Crystal	Space group	Case	experiment	Method	Volume [Å³ per atom]
SnPtSe₄	Imma, orthorhombic	-	-	SCAN	25.3
Sr2CoZnO2S2	P3m1	-	-	LDA+U	17.7
Mg₂NiO₄	Cmmm, orthorhombic	-	-	MACE-MPA-0 (machine-learned potential)	10.6
FePt₄Ni₄	I4/mmm, tetragonal	-	-	EAM (force field)	12.4
YNbSe4	I41/a	at 4 GPa	-	DFT-r2SCAN	24.9
VReSe₄	Cm, monoclinic	external pressure of 4 GPa	-	rVV10	19.5
Sn₂Pb₁₃Si	P3m1, trigonal	-	-	DFT-PBEsol	38.8
Hf3Zr2TiAg6	Cmm2	-	-	DFT-r2SCAN	19.2
Ca₂MgPt₄Ge₃	P4̄m2, tetragonal	(110)-plane biaxial strain: -1%	-	DFT-PBEsol	18.7
Zr₂CrAu	P4/mmm, tetragonal	-	-	MACE-MPA-0 (machine-learned potential)	18.6
C7H5NO5	P-1	-0.8% biaxial strain in the (100) plane	unstrained C7H5NO5 (P-1): volume 10.21 Å³/atom (298 K, diffraction)	r2SCAN+rVV10	9.4
Fe₂Pd₃Pt₂Ni	Amm2, orthorhombic	under uniaxial strain of -4.5% in the [010] direction	-	DFT-r2SCAN	13.7
CoV	Pm3̄m, cubic	-	-	LAK	12.8
monoclinic Y2O3	C2/m	at 20 GPa	Y2O3 (Ia-3) at ambient pressure: volume 14.81 Å³/atom (diffraction)	DFT-r2SCAN	12.3
β′-MoO₃	-	external pressure of 3 GPa	MoO3 (P21/c) at ambient pressure: volume 13.34 Å³/atom (diffraction)	DFT-PBEsol	12.4
C₁₀H₆N₄O₄	Fmmm, orthorhombic	external pressure of 1.5 GPa	C10H6N4O4 (Fmmm) at ambient pressure: volume 9.86 Å³/atom (293 K, diffraction)	rVV10	9.0